Simulation summary

Crystal, Space group, Case, lab value, Functional, Remark, Result
tetragonal TiV4Si3 (101), "I4/mcm, No. 140", 6.3 Å slab, -, r²SCAN, doubtful: it includes the strain energy of another functional's geometry, specific surface energy 2.21 J/m²
orthorhombic Ni3Fe (100), "Pmmn, No. 59", 6.0 Å slab, -, GGA-PBEsol, -, total magnetic moment per atom 1.19 μB per atom
wurtzite AlP (10-10), -, 13.4 Å slab, -, LDA, -, valence band maximum below the vacuum level 5.79 eV
MoO3-II, "P21/m, No. 11", "two-dimensional (2D) nanosheet, 2 monolayers", "MoO3 (orthorhombic alpha-MoO3, Pnma): smallest direct gap = 3.2 eV (nanostructure, diffuse reflectance spectroscopy)", vdW-DF-cx, -, theoretical E_g^dir 2.395 eV